First-principles data

Q: What does r2SCAN+rVV10 give for Mn4SeTe3 (#99) (+1% (001) biaxial strain, out-of-plane dimension fixed)?
A: The largest local magnetic moment (spin contribution) is 4.046 μ_B.

Task: estimate the DFT-PBE result for HgFeAl4Se8 (F-43m) (+2.25% biaxial strain in the (001) plane).
Answer: largest local magnetic moment (spin contribution) 3.357 μ_B

Task: estimate the DFT-PBEsol result for La2NiTiO6 (#225) (remark: not the ground state).
Answer: largest local magnetic moment (spin contribution) 1.505 μ_B
In the lab, La2NiTiO6 (P21/c) shows an ordered moment of 2.05 μB (for Ni, 1.5 K, neutron powder diffraction).

Task: estimate the PW91 result for BaNi2N2O8 (R-3).
Answer: largest local magnetic moment (spin contribution) 1.465 μ_B

Q: What does PBE+U give for Rb3V2O2F7 (C2/c)?
A: The largest local magnetic moment (spin contribution) is 1.060 μ_B.

Q: What does PW91 give for CdMnSe2 (#12) ((010) in-plane biaxial strain of +1%)?
A: The largest local magnetic moment (spin contribution) is 4.200 μ_B.

Q: What does DFT-r2SCAN give for GdGa3O6 (#146)?
A: The largest local magnetic moment (spin contribution) is 6.831 μ_B.

Task: estimate the HSEsol result for ZrVSe4 (#7).
Answer: largest local magnetic moment (spin contribution) 1.748 μ_B